AlCu (Pmmn, orthorhombic), +2.4% biaxial strain parallel to (010) by r2SCAN → atomic volume 13.4 Å³ per atom; vs experiment: unstrained AlCu (C2/m): volume = 14.03 Å³/atom (diffraction)